Formula, Space group, Case, Functional, Remark, Result, observed
tetragonal Al3PAs2, "I-4m2, no. 119", cell parameters taken from Ga3PAs2, PBE, -, mean nearest-neighbour distance 2.443 angstrom; mean distance between the aluminum site and the 4 closest atoms 2.453 angstrom, -
CdCl2-type NiCl2, -, ε_biax = +2% in the (0001) plane, TASK, -, magnetic moment per atom 0.7 Bohr magnetons per atom, -
zinc blende InAs, "F-43m, no. 216", -1% [111] uniaxial strain, GFN1-xTB (tight binding), -, V/N 28 Å^3/atom, unstrained InAs (F-43m): volume 27.79 Å³/atom (diffraction)
orthorhombic InSbS4, "Cmmm, no. 65", pressure: 6 GPa, PBEsol, -, V/N 22 Å^3/atom, -
hexagonal TaNbVN3, "P-6, no. 174", -, PET-MAD-S 1.6 (machine-learned potential), -, Voigt–Reuss–Hill shear modulus 158.0 GPa; Hill-averaged Young's modulus 394.8 GPa; elastic constant C11 463.0 GPa; elastic constant C12 206.9 GPa; elastic constant C13 110.5 GPa; elastic constant C33 581.8 GPa, -
NaCl-type AgF, -, -, PBEsol, -, density 7.212 g cm⁻³; mean nearest-neighbour distance 2.444 angstrom; a 4.889 angstrom; mean distance between the silver site and the 6 closest atoms 2.444 angstrom, "density 7.076 g/cm³ (293 K), a = 4.92 Å (cF8)"
Zr2WMoS8, P3m1, -, LDA, doubtful, "near-Fermi-level density of states (DOS, window half-width ≈ 0.4 eV) 0.158 states/eV per atom", -
vacancy-ordered double perovskite Cs2PdCl6, -, -, PBE, doubtful, directional harmonic mean hole mass ⟨1/mh*⟩⁻¹ 2.494 mₑ, -
trigonal Ge3Br2I4, "P-3m1, no. 164", ε_biax = +2% in the (0001) plane, rev-vdW-DF2, -, energy relative to the unstrained structure 3.592 meV/atom; average in-plane stress (σxx + σyy)/2 (tensile > 0) 0.856 GPa, -
rhombohedral RhCo, "R-3m, no. 166", -, PBEsol, -, V/N 12 Å^3/atom, -
forsterite (Mg2SiO4), -, pressure: 5 GPa, HSE06@PBE, -, calculated energy band gap 7.0 eV, "Mg2SiO4 (forsterite, Pnma) at ambient pressure: band gap 7.8 eV"
Pb2SSe, Fd-3m, -, PBEsol, -, electron band mass 0.13 mₑ, -
hexagonal AlBN2, "P-6m2, no. 187", -, PBE+D3, -, V/N 14 Å^3/atom, -
Ga2SeTe2, -, two-dimensional (2D) nanosheet, RPBE, -, "near-Fermi-level density of states (DOS, window half-width ≈ 0.2 eV) 0.400 states/eV per atom", -
rhombohedral TiPdSi4, "R-3m, no. 166", -, PBEsol, -, V/N 16 Å^3/atom, -
hexagonal TaSiC2, "P63mc, no. 186", -, r²SCAN, -, V/N 12 Å^3/atom, -